Calculated properties

hexagonal diamond Si [P63/mmc] by GGA-PBEsol => volume 20.1 Å³/atom; vs experimental value: Si (Fd-3m): volume 20.02 Å³/atom (298 K, diffraction)
ZrSnSe2S2 [P3m1], 4 + 4 superlattice by PBE+D3(BJ) => volume 23.7 Å³/atom
ordered ZnTe₀.₅S₀.₅ [Cm, no. 8] by SevenNet-l3i5 (machine-learned potential) => volume 24.9 Å³/atom
Zn2AsBr, sheet by HSEsol => theoretical smallest direct gap 0.885 eV
Ta₂MoCo [Fm3̄m, no. 225] by PW91 => theoretical band gap 0.00 eV
ordered In₀.₅Ga₀.₂₅Al₀.₂₅As [Pmm2, no. 25] by PBE0@PBE => theoretical band gap 1.80 eV
SnSb₂Te₄, sheet, two layers, turned 180°, Te over a deeper Te by rVV10 (remark: doubtful) => electron affinity 4.48 eV
MnFeCo₂Pd₂Ni₂ [Pmmm, no. 47], 2 + 2 superlattice by SevenNet-l3i5 (machine-learned potential) => formation energy 0.01 eV/atom
LaScAg2O4 [P2/m], 1 + 1 superlattice by r²SCAN => mean electron effective mass 0.70 m_e
PdPtNi2Zn4 [Pmmm], 1 + 1 superlattice by r²SCAN => density of states within about 0.4 eV of the Fermi level 0.279 states/eV per atom
ordered MgS₀.₅Se₀.₅ [R3m, no. 160] by PBEsol+D3 => theoretical band gap 2.72 eV
AsSbSe₂Te, sheet by HSE06@PBE (remark: doubtful) => theoretical smallest direct gap 1.466 eV
ordered W₀.₅Mo₀.₅S₂ [P6̄m2, no. 187] by GFN1-xTB (tight binding) (remark: doubtful: it relaxed to a cell whose proportions differ from the given one's by over 8%) => mean electron effective mass 0.85 m_e
InPN₂, sheet by PBE+D3 => density of states within about 0.2 eV of the Fermi level 0.221 states/eV per atom
AlInGaP2As [Pmm2], 1 + 1 superlattice by MS2 => hole mass (harmonic mean over directions) 0.254 m_e
SrPdPt [P4̄m2, no. 115], 2 + 2 superlattice by LAK (remark: doubtful: it includes the strain energy of another functional's geometry) => formation energy -0.78 eV/atom
ordered In₀.₅Ga₀.₅Se₀.₅Te₀.₅, sheet, two layers, turned 180°, Se over In by PBE+D3(BJ) => lattice constant a 4.037 Å, mean distance to the nearest neighbour 2.638 Å, height between the outermost atoms 13.67 Å, spacing of the two layers' centres 8.420 Å
WSSe [Cm] by LDA (remark: doubtful: it includes the strain energy of another functional's geometry) => formation energy -0.80 eV/atom
ordered Hf₀.₅Zr₀.₅N [P6̄m2, no. 187] by GGA-PBE => formation energy -1.70 eV/atom
Bi₂AlRuO₆ [R3, no. 146], 1 + 1 superlattice by r²SCAN => volume 11.7 Å³/atom
ordered AlSb₀.₅As₀.₅ [Pmc2₁, no. 26], 1 + 1 superlattice by HSE => theoretical band gap 1.56 eV
Al2Ga2P3As [Amm2], 1 + 1 superlattice by HSE06@PBE => theoretical band gap 2.08 eV
gallium(II) sulfide, sheet by HSE03 => theoretical smallest direct gap 3.490 eV
potassium tantalate [Pm3̄m, no. 221] by GGA-PBEsol => volume 12.7 Å³/atom; vs experimental value: volume 12.69 Å³/atom (298 K, diffraction)